How well do first-principles methods describe melilite-type Er2Be2GeO7?

### Volume
| source | value | notes |
|---|---|---|
| r2SCAN | 10.64 Å³/atom | calculated |
| r2SCANh | 10.57 Å³/atom | calculated |
| measured | 10.86 Å³/atom | diffraction |